Within DFT (LDA), rhombohedral Co4GeMn2Sb in R-3m ((0001) plane strained biaxially by -3%) (remark: doubtful) is found to have a mean density of states in a window of roughly ±0.2 eV centred on EF of 0.809 states/eV per atom, a spin polarization P close to the Fermi level of -27.23 % and a strain-induced change in total energy of 26.23 meV per atom.
Within GW (G₀W₀@PBE), trigonal AlO3Y in P3m1 (at 6 GPa) is found to have a calculated direct gap Eg,dir of 4.964 eV.
When MnSe (NaCl type, Fm-3m) is measured, the band gap is 2.5 eV. tetragonal MnSe in I-4m2 was studied in SCAN, where its calculated band gap equals 1.66 eV.
tetragonal GeNiSe2 in P4mm (constrained to the PbGeSe2 lattice) was studied in rVV10, where its net spin moment equals 0.27 μB/atom.
Within MACE-MPA-0 (machine-learned potential), NiSn3P4 in I-42m is found to have a volume per atom of 22.9 Å³/atom.
AlB2-type B2Ta was studied in DFT-r2SCAN, where its mean density of states in a window of roughly ±0.2 eV centred on EF equals 0.321 states/eV per atom and its Fermi-surface average of vF equals 9.067 10⁵ m/s.
Within SevenNet-l3i5 (machine-learned potential), tetragonal MoO6Re in P4/nmm is found to have a Debye temperature (elastic) of 493.8 K.
Within DFT-PBEsol, trigonal C2Si2SnZr in P3m1 is found to have a volume per atom of 15.6 Å³/atom.
When unstrained BaZr0.5Ti0.5O3 (alloy, Pm-3m) is measured, the band gap is 3.3 eV (diffuse reflectance). Within WC, tetragonal ordered BaZr0.5Ti0.5O3 in P4/mmm ((001) plane strained biaxially by +2.4%) is found to have a calculated band gap of 2.12 eV.
rhombohedral ordered ZnSe0.5Te0.5 in R-3m was studied in DFT-r2SCAN, where its volume per atom equals 21.1 Å³/atom.
Within revTPSS, L21 AgAuZn2 is found to have a mean density of states in a window of roughly ±0.2 eV centred on EF of 0.230 states/eV per atom and a Fermi-surface average of vF of 14.48 10⁵ m/s.
In experiments on MgO (Fm-3m), the band gap is 7.77 eV (reflectance). cubic MgO in F-43m was studied in GW (G₀W₀@PBE), where its calculated direct gap Eg,dir equals 5.585 eV.
Within PBE+D3(BJ), trigonal Al2GaIn9Se9Te3 in P31m (biaxially strained by +2% in the (0001) plane, cell otherwise fixed) (remark: doubtful: the gap is so narrow that the bands may be inverted) is found to have a directionally averaged hole effective mass (harmonic mean) of 0.103 m_0.
Within DFT-PBE, trigonal Co9FeMnPt in P3m1 ((0001) plane strained biaxially by +2%) is found to have a mean density of states in a window of roughly ±0.4 eV centred on EF of 1.275 states/eV per atom, a spin polarization P close to the Fermi level of -54.19 %, a highest spin magnetic moment among all atomic sites of 3.128 μB, a strain-induced change in total energy of 10.30 meV per atom and a direction-averaged in-plane stress σip (positive for tension) of 6.792 GPa.
tetragonal Ga6MgPd in P4/mmm was studied in MACE-MPA-0 (machine-learned potential), where its lowest optical-branch frequency at the BZ center (negative for an imaginary mode) equals 38.46 cm-1.
Within DFT-PBE, triclinic C4CaZr in P-1 (biaxially strained by +3.6% in the (001) plane, cell otherwise fixed) is found to have a total DOS at the Fermi energy of 0.297 states/eV per atom, a strain-induced change in total energy of 25.56 meV per atom and a direction-averaged in-plane stress σip (positive for tension) of 7.755 GPa.
Within DFT-r2SCAN, tetragonal Ge2Ru2Th in I4/mmm is found to have a volume per atom of 18.2 Å³/atom.
tetragonal Cu2Ni in I4/mmm was studied in DFT-PBE, where its Fermi-surface average of vF equals 4.505 10⁵ m/s.
Within DFT-r2SCAN, trigonal Li13Sn5 in P-3m1 (-0.8% uniaxial deformation along [1-100]) is found to have an avg. transverse strain εT of 0.110 %.
A sheet of BaSnO2 was studied in DFT-PBEsol (remark: doubtful), where its lattice parameter b equals 11.53 Å and its avg. NN distance at the Ba site (4 neighbors) equals 2.503 Å.
B2 AgMg in Pm-3m ((111) plane strained biaxially by -1.5%) was studied in vdW-DF-C09, where its lowest optical-branch frequency at the BZ center (negative for an imaginary mode) equals 214.8 cm-1.
Within DFT-PBEsol, WMoN2 in P-3m1 is found to have a ΔEf of -0.53 eV atom⁻¹.
Within HSE06@PBE, strontiofluorite (F2Sr) is found to have a calculated direct gap Eg,dir of 9.184 eV.
Within DFT-PBEsol, PtNi2 in Immm is found to have a lattice parameter a of 2.632 Å, a lattice parameter b of 3.562 Å, a unit cell dimension c of 7.739 Å, a density ρ of 14.30 g cm⁻³, an avg. NN distance rNN of 2.538 Å and a shortest bond length from Pt to its first coordination sphere of 2.549 Å.